monoclinic CSi₃ (space group Cm, No. 8) was studied in DFT (LDA), where its average volume per atom equals 14.2 Å3/atom.
rhombohedral LaZnGa₂ (space group R3̄m, No. 166) was studied in PET-OMAD-S (machine-learned potential), where its frequency of the lowest Γ-point optical mode (negative values denote imaginary frequencies) equals 67.85 1/cm.
Within LAK, rhombohedral CsBaF₃ (space group R3c, No. 161) is found to have a calculated E_g^dir of 6.081 eV.
Within r2SCAN0, monoclinic Al₃InSnO₈ (space group Cm, No. 8) (remark: doubtful: it includes the strain energy of another functional's geometry) is found to have an In₄SnO₈–Al₄SnO₈ mixing energy (C2/m endmembers as reference) of 14.25 meV atom⁻¹.
Within DFT-HSE06, monoclinic disilver carbonate ((010)-plane biaxial strain: +0.75%) is found to have a calculated E_g^dir of 2.832 eV, a strain energy per atom of 0.280 meV atom⁻¹ and a mean in-plane stress σ_∥ (positive = tensile) of 0.453 GPa.
orthorhombic Sn₃Si₆C (space group Imm2, No. 44) (P = 1 GPa) was studied in DFT-r2SCAN, where its density of states within about 0.2 eV of the Fermi energy equals 0.120 states/eV per atom.
Within PET-MAD-S 1.6 (machine-learned potential), orthorhombic Co₂RhNi₃Mg₆ (space group Immm, No. 71) ((001)-plane biaxial strain: +2%) is found to have an average volume per atom of 14.0 Å3/atom.
Within PET-MAD-S 1.6 (machine-learned potential), tetragonal Cs₂Li₂SSe (space group P4mm, No. 99) (remark: without LO-TO splitting) is found to have a highest Γ-point phonon frequency of 353 1/cm.
MgZr2Ti (space group P4/mmm) was studied in DFT-PBEsol, where its average volume per atom equals 20.9 Å3/atom.
Cs3Ag2Cl2Br3 (space group I4/mmm) (-1% uniaxial strain along [110]) was studied in r2SCAN+SOC, where its average volume per atom equals 37.2 Å3/atom.
YPd2AlGa2 (space group P-3m1) was studied in optB88-vdW, where its average volume per atom equals 17.9 Å3/atom.
Cs3RbAu2P2 (space group Pm) was studied in DFT-r2SCAN, where its lattice constant a equals 6.502 Å, its b equals 6.649 Å, its cell parameter along the c axis equals 6.748 Å, its mass per unit volume equals 5.683 g/cm3, its average nearest-neighbor distance equals 3.007 Å and its ∠(a, c) of the conventional cell equals 109.7 °.
rhombohedral La₄Mg₃Ga (space group R3̄m, No. 166) (under uniaxial strain of +3% in the [11̄00] direction) was studied in MACE-MPA-0 (machine-learned potential), where its strain energy per atom equals 4.035 meV atom⁻¹ and its σ_uniaxial (tensile > 0) equals 1.397 GPa.
orthorhombic In₃Ga₃As₂Sb₄ (space group Pmm2, No. 25) was studied in DFT-HSE06 (remark: doubtful: the gap is so narrow that the bands may be inverted), where its directionally averaged hole effective mass (harmonic mean) equals 0.044 m_0.
tetragonal GaB₂N₂P (space group I4̄m2, No. 119) was studied in PET-OMAD-S (machine-learned potential), where its formation energy from the elements equals -0.39 eV per atom.
tetragonal CdHfZn (space group I4mm, No. 107) was studied in DFT-PBEsol, where its bulk elastic modulus equals 100 GPa.
Within DFT-r2SCAN, tetragonal TiVAl₂ (space group P4/mmm, No. 123) is found to have a lattice constant a of 2.735 Å, a cell parameter along the c axis of 8.035 Å, a mass per unit volume of 4.222 g/cm3 and an average nearest-neighbor distance of 2.732 Å.
Within DFT-HSE06, orthorhombic ordered Mg₀.₅Zn₀.₅O (space group Cmmm, No. 65) ((001)-plane biaxial strain: +1.5%) is found to have a calculated E_g^dir of 3.771 eV. When Mg0.5Zn0.5O (alloy, P63mc) is measured, the band gap is 4.5 eV (film).
Within AM05, tetragonal Na₂MgSnSe₄ (space group I4̄, No. 82) (P = 2 GPa) is found to have an average volume per atom of 26.5 Å3/atom.
monoclinic PtAgCu₂ (space group P2/m, No. 10) was studied in DFT-r2SCAN, where its average volume per atom equals 14.0 Å3/atom.
Within DFT-PBEsol, trigonal Nb₇MoC₄ (space group P3m1, No. 156) is found to have an average volume per atom of 13.6 Å3/atom.
rhombohedral CaMgS₂ (space group R3̄m, No. 166) was studied in DFT-PBEsol, where its frequency of the lowest Γ-point optical mode (negative values denote imaginary frequencies) equals 175.1 1/cm, its average lattice thermal conductivity at 300 K equals 11.09 W/m·K, its lattice thermal conductivity perpendicular to the c axis at 300 K equals 10.66 W/m·K, its κ_ph ∥ c at 300 K equals 11.94 W/m·K and its isotropic average of the lattice thermal conductivity tensor at 300 K in the absence of isotopic disorder equals 11.55 W/m·K.
Within N12, tetragonal LiCaBN₂ (space group I4̄m2, No. 119) is found to have an effective mass of electrons of 0.58 m_0.
Within DFT (LDA), α-VIr (space group Cmmm, No. 65) is found to have an average volume per atom of 13.1 Å3/atom. Experiment gives it a volume of 13.67 Å³/atom (diffraction).